Computed values

[r²SCAN] PaKF6 in R-3, No. 148 (remark: with a line 83% as strong at 179 cm⁻¹): phonon frequency ω of the strongest Raman-active mode with 120 < ω < 400 cm⁻¹ = 232 1/cm
[GGA-PBEsol] ordered K0.5Na0.5ScO2 in R-3m, No. 166, window: 120 400: phonon frequency ω of the strongest Raman-active mode with 120 < ω < 400 cm⁻¹ = 376 1/cm, scattering efficiency S of the strongest band at Raman shifts from 120 to 400 cm⁻¹ = 152.5 10⁻⁹ per cm and steradian, Raman efficiency summed over all non-longitudinal modes between 120 and 400 cm⁻¹ = 153.4 10⁻⁹ per cm and steradian, fraction of the full spectrum's integrated Raman intensity due to the strongest line from 120 to 400 cm⁻¹ = 81 %, maximum zone-center phonon frequency without the nonanalytic correction = 604 1/cm
[GGA-PBEsol] Nb3TiNa5O12 in P3, No. 143, window: 120 400 (remark: with a line 93% as strong at 125 cm⁻¹): phonon frequency ω of the strongest Raman-active mode with 120 < ω < 400 cm⁻¹ = 227 1/cm
[r²SCAN] GaNH2I2 in P2_12_12_1, No. 19, window: 120 400: phonon frequency ω of the strongest Raman-active mode with 120 < ω < 400 cm⁻¹ = 221 1/cm, scattering efficiency S of the strongest band at Raman shifts from 120 to 400 cm⁻¹ = 170.4 10⁻⁹ per cm and steradian, Raman efficiency summed over all non-longitudinal modes between 120 and 400 cm⁻¹ = 269.4 10⁻⁹ per cm and steradian, fraction of the full spectrum's integrated Raman intensity due to the strongest line from 120 to 400 cm⁻¹ = 15 %, maximum zone-center phonon frequency without the nonanalytic correction = 3419 1/cm
[r²SCAN] β-TiLi2O3 in C2/c, No. 15 (remark: with a line 83% as strong at 307 cm⁻¹): phonon frequency ω of the strongest Raman-active mode with 120 < ω < 400 cm⁻¹ = 352 1/cm
[r²SCAN] TiTl2O3 in Pnma, No. 62, window: 120 400: phonon frequency ω of the strongest Raman-active mode with 120 < ω < 400 cm⁻¹ = 255 1/cm, scattering efficiency S of the strongest band at Raman shifts from 120 to 400 cm⁻¹ = 359.7 10⁻⁹ per cm and steradian, Raman efficiency summed over all non-longitudinal modes between 120 and 400 cm⁻¹ = 1055.6 10⁻⁹ per cm and steradian, fraction of the full spectrum's integrated Raman intensity due to the strongest line from 120 to 400 cm⁻¹ = 11 %, maximum zone-center phonon frequency without the nonanalytic correction = 851 1/cm
[GGA-PBEsol] ilmenite-type NbLiO3, window: 120 400: phonon frequency ω of the strongest Raman-active mode with 120 < ω < 400 cm⁻¹ = 262 1/cm, scattering efficiency S of the strongest band at Raman shifts from 120 to 400 cm⁻¹ = 178.9 10⁻⁹ per cm and steradian, Raman efficiency summed over all non-longitudinal modes between 120 and 400 cm⁻¹ = 529.5 10⁻⁹ per cm and steradian, fraction of the full spectrum's integrated Raman intensity due to the strongest line from 120 to 400 cm⁻¹ = 11 %, maximum zone-center phonon frequency without the nonanalytic correction = 773 1/cm [experimental value: highest zone-centre phonon = 738 cm⁻¹ (powder, Raman scattering)]
[GGA-PBEsol] CsPoF5 in P4mm, No. 99, window: 120 400: phonon frequency ω of the strongest Raman-active mode with 120 < ω < 400 cm⁻¹ = 335 1/cm, scattering efficiency S of the strongest band at Raman shifts from 120 to 400 cm⁻¹ = 403.0 10⁻⁹ per cm and steradian, Raman efficiency summed over all non-longitudinal modes between 120 and 400 cm⁻¹ = 525.8 10⁻⁹ per cm and steradian, integrated intensity of the dominant Raman line in the 120 to 400 cm⁻¹ window normalised to the sum over all lines above 50 cm⁻¹ (LO lines excluded) = 55 %, maximum zone-center phonon frequency without the nonanalytic correction = 516 1/cm